MgNb5O12 (C2) by MACE-MPA-0 (machine-learned potential) -> lowest optical phonon frequency at Γ (imaginary shown as negative) -140.7 1/cm
V5Ir (No. 65), -1.5% biaxial strain in the (100) plane by PET-OMAD-S (machine-learned potential) -> energy relative to the unstrained structure 5.706 meV per atom, half-trace of the in-plane stress tensor (compression negative) -4.961 GPa
V2AlB2 (No. 65), on the lattice of Mn2AlB2 by PBEsol+SOC -> magnetic moment per atom 0.09 μB per atom
WIrNi2 (No. 139) by PET-OMat-S (machine-learned potential) (remark: without LO-TO splitting) -> maximum zone-center phonon frequency (no LO-TO splitting) 230 1/cm
NaAlSiSe4 (No. 82), on the lattice of NaAlSiS4 by vdW-DF2 -> computed band gap Eg 2.47 eV
Bi3AsS2Te4 (R3m) by r²SCAN (remark: doubtful: it includes the strain energy of another functional's geometry) -> enthalpy of formation -0.18 eV per atom
InGa2B3As6 (No. 156) by MS-B86bl -> average volume per atom 19.0 A^3/atom
PuCo2Si2 (No. 69), +1.5% uniaxial strain along [100] by GGA-PBEsol -> largest Si–ligand distance in the first coordination shell 2.466 Å, mean lateral strain ε_lat -0.314 %
Ta6AlGaP (P-6) by WC -> DOS near EF (about ±0.2 eV) 0.542 states/eV per atom
Fe6Co2Pt3Ni (Amm2), +2.25% biaxial strain in the (100) plane by GGA-PBEsol -> magnetic moment per atom 1.77 μB per atom
NbVS2Se2 (P-3m1), spins alternating (0001) planes by rVV10 -> computed band gap Eg 0.00 eV
alpha-CF4 (C2/c) by PET-OMat-S+D3(BJ) (machine-learned potential) -> average volume per atom 13.8 A^3/atom [expt.: volume 13.32 Å³/atom (diffraction)]
Ir8Fe (I4/mmm) by PET-OMat-S (machine-learned potential) -> G_Hill 205.8 GPa, Hill-averaged Young's modulus 487.6 GPa, C11 565.2 GPa, C12 63.89 GPa, C13 150.5 GPa, C33 458.8 GPa
Cd3Zn5Se4Te4 (R3m), -0.75% uniaxial strain along [0001] by PET-OMAD-S (machine-learned potential) -> energy relative to the unstrained structure 0.331 meV per atom, uniaxial stress (tension positive) -0.537 GPa
LaGe (P63/mmc), started as wurtzite by r²SCAN -> enthalpy of formation -0.40 eV per atom
Ag2TeCl6 (No. 146), R3 order with 33% unlike pairs by LDA (remark: doubtful: it includes the strain energy of another functional's geometry) -> ΔE relative to the R-3 ordered structure (67% unlike pairs) 40.41 meV per atom
RbLiHgSe2 (No. 119) by SevenNet-0 (machine-learned potential) -> lowest optical phonon frequency at Γ (imaginary shown as negative) 34.85 1/cm
C6H11NO2 (No. 2), +1.5% uniaxial strain along [010], other dimensions held by r²SCAN+D3(BJ) (remark: doubtful: a label or description may not fit the structure that was computed) -> effective mass of electrons 2.36 m_e
Fe4Pd4Ni5 (I4/m) by r²SCAN -> DOS near EF (about ±0.4 eV) 0.653 states/eV per atom, spin polarization near the Fermi level -61.27 %, maximum local spin moment 3.227 μ_B
NbRu (No. 129) by r²SCAN -> C33 317.6 GPa, C44 71.72 GPa, Poisson's ratio (Voigt–Reuss–Hill average) 0.334, polycrystalline longitudinal sound velocity 5.761 km s⁻¹, polycrystalline transverse sound velocity 2.873 km s⁻¹, θD from the mean sound velocity 380.8 K
CaH2 (No. 136) by SevenNet-l3i5 (machine-learned potential) -> average volume per atom 15.8 A^3/atom [expt.: CaH2 (Pnma): volume 11.98 Å³/atom (diffraction)]
Co4Pt3Mn2 (C2/m), -2.4% biaxial strain in the (001) plane by GGA-PBEsol -> DOS near EF (about ±0.2 eV) 1.443 states/eV per atom, spin polarization near the Fermi level -4.35 %, maximum local spin moment 2.741 μ_B, energy relative to the unstrained structure 10.69 meV per atom, half-trace of the in-plane stress tensor (compression negative) -5.950 GPa
Ba2AsVN4 (No. 99) by GGA-PBEsol -> DOS near EF (about ±0.2 eV) 0.180 states/eV per atom
PdPtNi4B2 (No. 38), -0.8% biaxial strain in the (001) plane by PET-OMat-S (machine-learned potential) -> energy relative to the unstrained structure 0.920 meV per atom, half-trace of the in-plane stress tensor (compression negative) -1.692 GPa
Ba4YSbO8 (No. 65) by SCAN (remark: doubtful: it includes the strain energy of another functional's geometry) -> enthalpy of formation -2.99 eV per atom
C2H7N3O2 (No. 2) by rVV10 (remark: doubtful) -> mh* (harmonic average over directions) 3.914 m_e
RhSbTe (No. 31) by OFR2 (remark: doubtful: it includes the strain energy of another functional's geometry) -> enthalpy of formation -0.53 eV per atom
InGaAlTe3 (No. 8), +2.4% biaxial strain in the (001) plane by r²SCAN+D3(BJ) -> computed band gap Eg 1.41 eV
Sc4AlC2Pb (No. 187) by GGA-PBEsol -> incompressibility 94 GPa
Ag3BiTe4 (No. 12) by HLE17 -> DOS near EF (about ±0.2 eV) 0.427 states/eV per atom
Zr5Cu3 (No. 123), +0.5% biaxial strain in the (001) plane by GGA-PBEsol -> spectral reflectance at 589 nm 58.24 %, 589 nm refractive index 3.056, imaginary refractive index (589 nm) 3.581, 193 nm refractive index 1.248, imaginary refractive index (193 nm) 2.035
C9H11NO3 (No. 1) by r²SCAN+rVV10 -> computed Eg^dir 3.734 eV